Simulation summary

Within r2SCAN, the hafnium molybdenum nitride Hf5MoN6 in C2/m, no. 12 is found to have a V/N of 11.4 Å3/atom.

Within r2SCAN, the zirconium nickel silicide Zr2Ni3Si5 in Ibam, no. 72 is found to have a D_calc of 6.02 g/cm^3, a decomposition energy ΔEd (compound minus competing phases) of 53 meV per atom, an energy of cohesion of 5.55 eV/atom and a N(EF) of 0.23 per eV per atom.

the titanium tungsten nitride TiW2N4 in P-3m1, no. 164 was studied in r2SCAN, where its D_calc equals 10.19 g/cm^3, its decomposition energy ΔEd (compound minus competing phases) equals 342 meV per atom, its energy of cohesion equals 6.30 eV/atom and its N(EF) equals 0.32 per eV per atom.

the potassium gadolinium tin oxide KGdSnO4 in P-42_1m, no. 113 was studied in HSE06, where its calculated lowest direct bandgap equals 3.77 eV.

Within r2SCAN+rVV10, alpha-germanium nitride is found to have a V/N of 12.3 Å3/atom.

Within r2SCAN, Ag2AuAl in F-43m is found to have a net magnetization of 0.00 μB/atom.

SbAsO5(100) surface in C2, no. 5 was studied in HSE06, as a correction to r2SCAN+rVV10, where its HSE06 ionisation potential (IP) equals 8.78 eV.

A (100)-oriented surface of LiPt5Cu3 intermetallic in Pmmm, no. 47 was studied in r2SCAN, where its γ_surf equals 1.72 J/m².

Within r2SCAN, the sodium copper rhodium oxide NaCu6Rh9O18 in P31m, no. 157 is found to have a weighted surface energy of the Wulff shape of 0.63 J/m², a surface area fraction of the dominant form on the equilibrium crystal shape of 63 %, a flatness of the equilibrium crystal habit of 3.45, an elongation of the Wulff polyhedron of 1, an equilibrium crystal shape (ECS) sphericity Ψ of 0.69 and a formation energy of a 5-nanometer particle of -0.785 eV/atom.

Within r2SCAN, Li14MnN5 in Cmcm is found to have a largest site-resolved magnetic moment of 3.18 Bohr magnetons, a Js of 0.00 T and an energy advantage of parallel spin alignment over the best alternative arrangement of -2 meV per magnetic atom.

Mg13Cd4Al12 intermetallic in I-43m, no. 217 (pH: 10) was studied in a Pourbaix diagram (r2SCAN, with tabulated energies of ions and oxides), where its energy above the Pourbaix hull at pH = 10 and E = −0.8 V equals 1.97 eV/atom, its fraction of non-O, non-H atoms dissolved or released as gas at pH 10 and −0.8 V equals 34 % and its volume ratio of oxygen-containing solid products to the parent phase at pH 10 and −0.8 V equals 1.1.

the vanadium chromium boride VCr2B4 in Immm, no. 71 was studied in r2SCAN, where its V/N equals 8.2 Å3/atom.